DFT results

We ran MACE-MPA-0+D3(BJ) (machine-learned potential) on a neutral Mo vacancy (site 2 of 4) in Mo4S3Se4Te (P3m1) (48-atom cell, from the pure elements) and found that its energy of formation is 4.42 eV.
We ran r2SCAN on a neutral H interstitial in NbTaN (P3m1) (calculated in a cell of 27 atoms) and found that its near-Fermi-level density of states (DOS, window half-width ≈ 0.4 eV) is 0.410 states/eV per atom.
When ordered Ga0.5Al0.5B2As3 (Cm) is calculated with rev-vdW-DF2 (remark: doubtful: it includes the strain energy of another functional's geometry), the formation energy from the elements is 0.02 eV per atom.
We ran MACE-MPA-0+D3(BJ) (machine-learned potential) on ordered Zn0.25Cd0.75Se (I-42m) (remark: doubtful: it relaxed to a cell whose proportions differ from the given one's by over 8%) and found that its cell volume per atom is 25.6 Å³/atom.
When a sheet of Sb2S3 (Pnma) (1L) is calculated with PBE+D3(BJ), the CBM depth below vacuum is 4.21 eV.
When Bi replacing W in ordered W0.5Mo0.5STe (P3m1) (substituted fraction x = 1/4) is calculated with PBE+D3(BJ), the a is 3.383 Å, the c-axis lattice parameter is 13.00 Å, the average bond length at the dopant site (6 nearest neighbors) is 2.865 Å and the relative change in mean atomic volume is 4.191 %.
When Li replacing Cu in CuNiCo (P3m1) (with 25% lithium) is calculated with r2SCAN, the near-Fermi-level density of states (DOS, window half-width ≈ 0.4 eV) is 0.846 states/eV per atom, the electron spin polarization in an energy window around E_F is -67.40 %, the net spin magnetisation per cell is 9.903 μ_B and the largest on-site spin moment is 1.937 μ_B.
We ran PBE on Pd6Si2Ge (P-6) (remark: doubtful: it includes the strain energy of another functional's geometry) and found that its formation energy from the elements is -0.63 eV per atom.
When HfSiO4(010) surface (Cmmm) (thickness t = 9.8 Å) is calculated with LDA (remark: doubtful: it includes the strain energy of another functional's geometry), the surface energy γ is 1.84 J/m2.
We ran LDA on a sheet of Bi2Te3 (R-3m) (3L) and found that its CBM depth below vacuum is 4.52 eV. Measurements on Bi2Te3 (R-3m) find an electron affinity of 5.2 eV.
When AlYScN3(11-20) surface (P3m1) (thickness t = 6.3 Å) is calculated with PBE, the E_vac − E_VBM is 3.30 eV.
When a sheet of ordered InTe0.5Se0.5 is calculated with PBE+D3(BJ) (remark: doubtful), the E_vac − E_VBM is 5.45 eV.
When Al5GaAs6 (Pm) is calculated with PBEsol, the cell volume per atom is 22.9 Å³/atom.
When a neutral W-on-Mo antisite defect (site 2 of 2) in ordered W0.25Mo0.75Te2 (P-6m2) (36-atom host supercell, chemical potentials taken from the elemental phases) is calculated with vdW-DF-cx (remark: doubtful: it includes the strain energy of another functional's geometry), the energy of formation is 0.68 eV.
When Lu (P63/mmc) is calculated with PBEsol, the a is 3.449 Å, the c-axis lattice parameter is 5.358 Å, the mass density is 10.53 g/cm^3, the mean nearest-neighbour distance is 3.338 Å and the minimum atomic pair distance r_min is 3.338 Å. Experimentally, it has a = 3.5, c = 5.5 Å (293 K) and a density of 9.841 g/cm³ (hexagonal).
We ran HSE06@PBE on a sheet of ordered W0.5Mo0.5S2 (Cm) (2L) and found that its computed energy band gap is 1.79 eV. When W0.5Mo0.5S2 (alloy, P63/mmc) is measured, the band gap is 2.2 eV (1 layer, 300 K, scanning tunnelling spectroscopy).
When ZnSiN2 (R3m) is calculated with PBE, the cell volume per atom is 10.8 Å³/atom.
When Bi replacing Ge (site 4 of 6) in Ge6Si (C2/m) (substituted fraction x = 1/36) is calculated with LDA (remark: doubtful: it includes the strain energy of another functional's geometry), the substitution energy E_sub is 1.36 eV.
We ran LDA on a neutral vacancy on the N sublattice (site 1 of 2) in β-Ta2N (27-site supercell, μ_Ta at the Ta-rich limit) (remark: doubtful: it includes the strain energy of another functional's geometry) and found that its energy of formation is 0.54 eV.
When TaScO4(100) surface (Cmmm) (thickness t = 10.1 Å) is calculated with PBE, the surface energy γ is 2.02 J/m2.
We ran Stillinger-Weber (force field) on Zn2CdHg3S3Te3 (Cm) and found that its cell volume per atom is 27.4 Å³/atom.
We ran HSE06@PBE on ordered W0.5Mo0.5Se2 (P-6m2) ((0001) biaxial strain, ε_∥ = +0.75%) and found that its computed widest DOS gap near the Fermi level E_F is 1.230 eV and its computed energy of the lowest unoccupied state relative to the highest occupied state is 1.230 eV. Measurements on W0.5Mo0.5Se2 (monolayer, P63/mmc) find an optical gap of 1.65 eV (monolayer, 12 K, photoluminescence).
We ran r2SCAN+rVV10 on the (111) surface of alpha-Sn (Fd-3m) (3.8 Å film, hydrogen-capped) and found that its CBM depth below vacuum is 4.21 eV.
When TiZrN(010) surface (Cmmm) (thickness t = 11.5 Å) is calculated with LDA, the E_vac − E_F is 3.59 eV.
When a (001) film of SnO2 (≈8-Å-thick layer) is calculated with RPBE, the E_vac − E_VBM is 6.16 eV.
When P replacing S in SrS2 (I4/mcm) (substituted fraction x = 1/16) is calculated with r2SCAN, the largest on-site spin moment is 0.258 μ_B.
When a neutral vacancy on the C sublattice (site 1 of 6) in ordered Sn0.5Si0.5C (P3m1) (calculated in a cell of 36 atoms) is calculated with PBEsol, the average displacement of first-nearest-neighbor atoms away from the defect site is 0.015 Å and the largest displacement of a host atom is 0.417 Å.
We ran PBE on a neutral vacancy on the O sublattice (next to 3 Al) in ordered InGa0.5Al0.5O3 (P-6m2) (30-atom host supercell, chemical potentials taken from the elemental phases) and found that its energy of formation is 5.96 eV.
When a neutral F interstitial in ordered Cd0.5Hg0.5Se0.5Te0.5 (P3m1) (36-atom host supercell, chemical potentials taken from the elemental phases) is calculated with r2SCAN, the energy of formation is -1.97 eV.
When a neutral vacancy on the O sublattice (next to 1 Ge, 1 Si and 1 Sn) in ordered Ge0.5Sn0.25Si0.25O2 (Immm) (36-atom host supercell, chemical potentials taken from the elemental phases) is calculated with r2SCAN (remark: doubtful: it includes the strain energy of another functional's geometry), the energy of formation is 5.01 eV.
We ran PBE on the neutral Zn self-interstitial in ordered Cd0.25Zn0.75O (P-4m2) (calculated in a cell of 32 atoms) and found that its largest displacement of a host atom is 0.378 Å.
We ran PBE on a neutral vacancy on the Al sublattice in α-AlNaO2 (R-3m) (calculated in a cell of 52 atoms) and found that its computed widest DOS gap near the Fermi level E_F is 4.380 eV and its computed energy of the lowest unoccupied state relative to the highest occupied state is 0.049 eV.